Task: estimate the HSE06 result for a neutral Ag vacancy in AgNiPtO4 in Imma (28-atom cell, from the pure elements) (remark: doubtful: it includes the strain energy of another functional's geometry).
Answer: formation energy 1.65 eV

Task: estimate the PBEsol result for a neutral Zr-on-Nb antisite in Zr₃NbAl₂C₂ in P3m1 (32-atom supercell).
Answer: density of states within about 0.4 eV of the Fermi level 0.408 states/eV per atom

Q: What does r2SCAN give for Pd₂₅Ge₉ in P3̄?
A: The density of states within about 0.4 eV of the Fermi level is 0.411 states/eV per atom.

Q: What does r2SCAN give for the (110) NaBa₂RuO₆ surface in Fm3̄m (film 11.6 angstroms in thickness)?
A: The work function is 4.71 eV.

Q: What does r2SCAN give for a neutral Ti-on-Zr antisite in ordered Zr₀.₄Ti₀.₆C in R3̄m (40-atom supercell)?
A: The density of states within about 0.4 eV of the Fermi level is 0.145 states/eV per atom.

Task: estimate the PBEsol result for hexagonal AgNiO₂ in P6₃/mmc.
Answer: density of states within about 0.4 eV of the Fermi level 0.532 states/eV per atom, spin polarisation near the Fermi level 53.38 % and largest spin moment on one atom 0.612 μB
Experiment gives AgNiO2 (2H delafossite, charge-ordered tripled cell, P6322) an ordered moment of 1.552 μB (for Ni, 4 K, neutron powder diffraction).

Task: estimate the PBEsol result for the (100) surface of SrAu2P in I-4m2 (4.3 Å film).
Answer: work function 3.57 eV

Task: estimate the DD-RSH-CAM result for a neutral H vacancy in LiCa2TcH6 in Fm-3m (40-atom cell).
Answer: computed widest gap near the Fermi level 2.029 eV, computed gap between filled and empty levels 2.029 eV, net spin moment of the cell 1 μB and largest spin moment on one atom 0.084 μB

Q: What does PBEsol give for Zn₂In₃ in P4/mbm?
A: The volume is 21.3 Å³ per atom.

Q: What does r2SCAN give for a neutral Na vacancy (site 2 of 2) in Na₂BiInSe₄ in P2/m (32-atom supercell) (remark: doubtful: the moment doesn't fit the electron count, so bands are partly filled on this k-mesh)?
A: The net spin moment of the cell is 0.560 μB and the largest spin moment on one atom is 0.045 μB.

Q: What does PBEsol give for Ti₂CoCu in Fm3̄m?
A: The lowest optical phonon at the zone centre (negative if imaginary) is 83.30 cm⁻¹.

Q: What does PBEsol+U give for BaSrNi2O6 in P-6m2?
A: The hole mass (harmonic mean over directions) is 3.050 m_e.

Q: What does OFR2 give for Zr8Cu2FeNi in P422?
A: The computed band gap is 0.00 eV.

Task: estimate the AM05 result for Cd substituting for Hg in Hg₂ZnS₃ in C2 (1 out of 8).
Answer: computed widest gap near the Fermi level 1.411 eV and computed gap between filled and empty levels 1.411 eV

Task: estimate the r2SCAN result for the (100) RbCu₂I₃ surface in Pnma (film 13.9 angstroms in thickness).
Answer: surface energy 0.09 J/m²

Q: What does r²SCAN+rVV10 give for vanadium substituting for Pt in ZrPtS₃Te in P3m1 (1 out of 4)?
A: The lattice constant a is 3.682 Å, the lattice constant c is 11.73 Å, the mean distance from the doped site to its 6 nearest neighbours is 2.566 Å and the change in volume per atom is -0.096 %.

Task: estimate the HSE06 result for CdGeTeO₆ in P312.
Answer: formation energy -1.31 eV per atom

Q: What does SevenNet-0+D3(BJ) (machine-learned potential) give for Cu2TeCl6 in R-3?
A: The volume is 23.8 Å³ per atom.

Q: What does MACE-MPA-0 (machine-learned potential) give for SrBi₂HfSO₅ in P1?
A: The bulk modulus is 51 GPa.

Task: estimate the rVV10 result for an isolated sheet of LaHCl₂ in R3m (3 monolayers).
Answer: cleavage energy 0.26 J/m²

Q: What does SevenNet-l3i5 (machine-learned potential) give for As substituting for Sn (next to 2 Si and 2 Sn) in Sn₂GeSi₁₁ in P1 (1 out of 4)?
A: The substitution energy is -0.22 eV.

Task: estimate the r2SCAN result for Y₅Zn in P4/mmm.
Answer: density of states within about 0.2 eV of the Fermi level 1.213 states/eV per atom

Task: estimate the HSE06 result for Tl3CdBi in P21/m.
Answer: density of states within about 0.4 eV of the Fermi level 0.403 states/eV per atom

Q: What does r2SCAN give for Ag₃Al in R3̄m?
A: The formation energy is -0.02 eV per atom.